- cubic Be2C (diberyllium carbide) (Fm-3m): r2SCAN+D4 bulk modulus B_0 209 GPa
- rock-salt sodium iodide: revPBE (remark: without LO-TO splitting) top zone-centre optical mode 87 cm⁻¹ [lab value: NaI (Fm-3m): highest zone-centre phonon = 115 cm⁻¹ (film, far-infrared transmission)]
- rhombohedral TiF3 (R-3c): r2SCAN-L spin magnetic moment of Ti 0.69 Bohr magnetons
- hardystonite (Ca2ZnSi2O7): r2SCANh enthalpy of formation -3.02 eV atom⁻¹
- tetragonal LaOBr (lanthanum oxide bromide) (P4/nmm): DFT-PBE (remark: it relaxed far from the starting structure) computed band-gap energy 3.93 eV [lab value: band gap = 5.35 eV (powder, diffuse reflectance)]
- samarium monoaluminate perovskite: optB88-vdW bulk modulus B_0 188 GPa [lab value: bulk modulus = 198 GPa (orthorhombic perovskite, Brillouin scattering)]
- orthorhombic Mg2Cu (Fddd): BEEF-vdW cell volume per atom 18.6 A^3/atom [lab value: volume = 18.22 Å³/atom (diffraction)]
- AlCl3 (C2/m): DFT-PBE cell volume per atom 26.8 A^3/atom [lab value: volume = 22.09 Å³/atom (diffraction)]
- hexagonal Fe2BP3O12 (P63/m), based on the r²SCAN + U crystal structure: LC-ωPBE computed band-gap energy 9.62 eV
- Ti2GeC MAX phase: optB88-vdW enthalpy of formation -0.86 eV atom⁻¹
- sphene (calcium titanosilicate) (C2/c): PBE+D3 enthalpy of formation -3.11 eV atom⁻¹ [lab value: CaTiSiO5 (sphene): formation enthalpy = -2603.3 kJ/mol (298 K)]
- orthorhombic BaV2O5(SeO3) (Pnma): DFT-PBE length of lattice vector a 14.264 Å, lattice parameter b 5.421 Å, c 9.264 Å [lab value: a = 13.929, b = 5.379, c = 8.985 Å (296 K, diffraction, on the paper's own axes)]